Simulation summary

According to DFT-r2SCAN, ordered MnSe0.5Te0.5 in P2/m (+3% [001] uniaxial strain) has a volume per atom of 22.8 Å³ per atom. According to DFT-r2SCAN, TaP in I41md (+3.38% shear strain between [100] and [001]) (remark: without LO-TO splitting) has an ω_max(Γ) of 412 cm⁻¹. Experimentally, unstrained TaP (non-centrosymmetric body-centred tetragonal (NbAs type), I41md) has a highest zone-centre phonon of 410.9 cm⁻¹ (single crystal, 300 K, polarized micro-Raman). According to DFT-PBEsol, wurtzite SiGe in P63mc (-0.75% uniaxial strain along [1-100]) has a lattice parameter a of 3.879 Å, a c-axis lattice parameter of 6.447 Å, a density of 3.962 g cm⁻³, a nearest-neighbor distance averaged over all atoms of 2.384 Å, a smallest first-neighbour distance of silicon of 2.384 Å and a longest Si bond length in the first coordination shell of 2.408 Å. According to DFT-PBE, KLi6BiO6 in R-3m (+1% [1-100] uniaxial strain) has an average strain perpendicular to the loading direction of -0.282 %.